Calculated properties

Mn2FeCo [P4/mmm] | r2SCAN | E_form -0.02 eV per atom
PtInSi2 [P21/c] | r2SCAN | calculated density 8.08 g/cc | ΔE vs. competing phases 71 meV per atom | cohesive energy of the solid 4.68 eV per atom | density of states at the Fermi level 0.16 per eV per atom
Cu2Mg2O3 [C2/m] | r2SCAN | net magnetization 0.00 μB per atom
K2LiSb3O9 [P-3] | an optimally tuned hybrid (PBE-based) | tuned short-range exact-exchange mixing parameter 27.3 % | quadratic spread of the Wannier function used to tune the functional 0.94 Å²
Sb2SiSe5 [C2/m] | r²SCAN+rVV10 | net magnetization 0.00 μB per atom
Ca3Co3Fe2O12 [Ia-3d] | r²SCAN+U | largest atomic magnetic moment 3.51 μB | saturation magnetisation μ_0M_s 0.95 T
FeMo3O6 [Pc] | r²SCANh | net magnetization 0.20 μB per atom
LaMnThOsO7 [Imm2], (11-1) surface | r²SCAN+U | surface energy σ 1.09 J m-2
CaMnSiO5 [C2/c] | r2SCAN | calculated density 3.90 g/cc | ΔE vs. competing phases 2 meV per atom | cohesive energy of the solid 5.83 eV per atom
iron(III) vanadate (FeVO4) [Cmcm] | r²SCAN+U | largest atomic magnetic moment 3.99 μB | saturation magnetisation μ_0M_s 0.00 T | ferromagnetic stabilization energy relative to the lowest competing magnetic order -23 meV per magnetic atom; vs measured: FeVO4 (P-1): ordered moment 4.51 μB (for Fe, the largest of three sites, along the ellipse's major axis, at 2 K, by neutron diffraction)
NiPdCu2 [P4/mmm] | PBEsol | bulk modulus 192 GPa
TiVMn4Al2 [P4/mmm] | r2SCAN | modulus of rigidity 70 GPa | Young modulus 165 GPa
KGd4H3Br8 [P-6m2] | r2SCAN (remark: the magnetic order is undecided) | net magnetization 0.00 μB per atom
CsLiMgH4 [R3m] | r2SCAN | calculated density 2.70 g/cc | ΔE vs. competing phases 31 meV per atom | cohesive energy of the solid 2.25 eV per atom
Fe6SiAs2 [P-62m] | r2SCAN | calculated density 7.52 g/cc | ΔE vs. competing phases 95 meV per atom | cohesive energy of the solid 4.32 eV per atom | density of states at the Fermi level 0.48 per eV per atom
AlSnTaO6 [P21212] | r²SCAN+rVV10 | theoretical Eg 3.94 eV